Calculated properties

WC predicts that cubic mercuric sulfate (HgSO4) [F-43m] has an elastic stiffness constant C11 of 51.69 GPa, an elastic stiffness constant C12 of 56.75 GPa and an elastic stiffness constant C44 of -10.80 GPa.

MACE-MPA-0 (machine-learned potential) gives rhombohedral Hf2ZrNb2N5 [R-3m] a G_VRH of 110.9 GPa, a Young's modulus (Voigt–Reuss–Hill average) of 294.3 GPa, an elastic stiffness constant C11 of 420.9 GPa, an elastic stiffness constant C12 of 193.0 GPa, an elastic stiffness constant C13 of 234.6 GPa and an elastic stiffness constant C33 of 384.7 GPa.

vdW-DF predicts that AgI [F-43m] has a V/N of 40 A^3/atom. Experimentally, it has a volume of 34.31 Å³/atom (diffraction).

r2SCAN gives orthorhombic ordered W0.25Mo0.75S2 [Imm2] (+2.4% biaxial strain in the (010) plane) a harmonic mean of the directional hole effective masses of 0.591 m₀.

LDA+U predicts that tetragonal manganese niobate (MnNb2O6) [P42/mnm] (+1.6% uniaxial strain along [110]) has a net spin moment of 0.6 μB per atom.

PBEsol gives trigonal ZrTa2C3 [P-3m1] (+3.6% biaxial strain in the (0001) plane) a V/N of 12 A^3/atom.

PET-MAD-S 1.6 (machine-learned potential) gives monoclinic Pt2Pd2GeSi3 [Pm] (-0.8% biaxial strain in the (001) plane) a V/N of 15 A^3/atom.

MS2 gives Ru2Co3Au3 [P4mm] (+2% uniaxial strain along [100]) (remark: doubtful: the cells may be in different spin or electronic states, so their differences needn't come from the stated change) a net spin moment of 1.1 μB per atom.

PET-MAD-S 1.6 (machine-learned potential) gives tetragonal Ga2AlNAs2 [I-4m2] a frequency of the lowest Γ-point optical mode (negative values denote imaginary frequencies) of 82.35 cm⁻¹.

LDA gives tetragonal KCuTiN2 [P-4m2] (+1% biaxial strain in the (001) plane, other dimensions held) (remark: without LO-TO splitting) a highest phonon wavenumber at q = 0 (without LO–TO splitting) of 547 cm⁻¹.

PBEsol gives cubic niobium nitride (NbN) [Fm-3m] an average DOS within approximately ±0.2 eV of the Fermi level of 0.442 states/eV per atom, a Fermi velocity averaged over the Fermi surface of 8.882 10⁵ m/s and a total energy with respect to the WC structure type of 178.2 meV atom⁻¹.

PBEsol predicts that HfNb2N3 [P4/mmm] has a ΔEf of -1.5 eV/atom.

PBE predicts that tetragonal YAlN2 [P4/mmm] (remark: without LO-TO splitting) has a highest phonon wavenumber at q = 0 (without LO–TO splitting) of 591 cm⁻¹.

Stillinger-Weber (force field) predicts that rhombohedral ordered Cd0.2Zn0.8S [R3m] (-2.4% biaxial strain in the (10-10) plane) has a V/N of 20 A^3/atom.

SevenNet-0 (machine-learned potential) gives rhombohedral CuGaSn2O6 [R3] a frequency of the lowest Γ-point optical mode (negative values denote imaginary frequencies) of 93.58 cm⁻¹.

rev-vdW-DF2 gives trigonal Sc3Al2InN6 [P31m] a V/N of 13 A^3/atom.

r2SCAN predicts that orthorhombic Ag3CuAl8 [C222] (+1.6% biaxial strain in the (001) plane) has an average DOS within approximately ±0.4 eV of the Fermi level of 0.313 states/eV per atom and an average in-plane stress (tensile positive) of 2.039 GPa.

PBEsol gives monoclinic ordered Ge0.5Si0.5O2 [P21/c] (+1% uniaxial strain along [001]) an electron band mass of 0.34 m₀.

r2SCAN gives orthorhombic distrontium cuprate (Sr2CuO3) [Immm] an a-axis lattice constant of 3.515 Å, a b lattice parameter of 3.932 Å, a length of lattice vector c of 12.63 Å, a density of 5.455 g/cm3, a nearest-neighbor distance averaged over all atoms of 2.140 Å and a d_min(Cu–first shell) of 1.948 Å. As measured, Sr2CuO3 (Immm) has a = 12.709, b = 3.914, c = 3.499 Å (orthorhombic, linear Cu-O chains, powder X-ray diffraction, on the paper's own axes).

PBEsol predicts that tetragonal Fe3Co2Ni [P4/mmm] (-2.4% biaxial strain in the (001) plane) (remark: doubtful) has a distance from cobalt to the furthest atom in its first coordination sphere of 2.867 Å.

SevenNet-0 (machine-learned potential) gives orthorhombic ordered MgSe0.5Te0.5 [Pmn21] a V/N of 30 A^3/atom.

MS2 gives orthorhombic MgAl [Imma] (remark: doubtful) a ΔE vs. R-3m order of -4.188 meV atom⁻¹.

LDA gives monoclinic TaNbTiSi6 [P2] an average DOS within approximately ±0.2 eV of the Fermi level of 0.250 states/eV per atom.

PBE predicts that tetragonal ordered CdS0.5Se0.5 [P-4m2] (+1% uniaxial strain along [100]) has a length of lattice vector c of 6.023 Å, a density of 4.982 g/cm3, a nearest-neighbor distance averaged over all atoms of 2.608 Å, a d_min(Cd–first shell) of 2.586 Å, a distance from cadmium to the furthest atom in its first coordination sphere of 2.674 Å and a ⟨ε⊥⟩ of -0.346 %.

r2SCAN predicts that orthorhombic AgMg2GaSe4 [Pmn21] has an electron band mass of 0.18 m₀.

PBE gives trigonal Mo3TaS6Se2 [P3m1] (-4.5% biaxial strain in the (0001) plane, other dimensions held) a calculated band-gap energy of 0.0 eV.

HSE06 predicts that 2H-copper aluminum oxide [P63/mmc] (+2% biaxial strain in the (0001) plane) has a calculated band-gap energy of 3.5 eV.

PBEsol gives monoclinic PbCd6HgSe8 [Pm] (+0.5% biaxial strain in the (001) plane) a strain energy of 0.196 meV atom⁻¹ and an average in-plane stress (tensile positive) of 0.312 GPa.

PBEsol predicts that rhombohedral ordered CoSi0.25Ge0.75 [R3] (+2% biaxial strain in the (0001) plane) has a strain along the (0001) plane normal of -1.331 %.

PBE+D3(BJ) predicts that hexagonal ReWS2Se2 [P-6m2] has a V/N of 18 A^3/atom.

PBE predicts that EuCu [Pm-3m] (remark: without LO-TO splitting) has a highest phonon wavenumber at q = 0 (without LO–TO splitting) of 119 cm⁻¹.

PBEsol gives Sn3SeTe2 [P-3m1] (at 8 GPa) a V/N of 26 A^3/atom.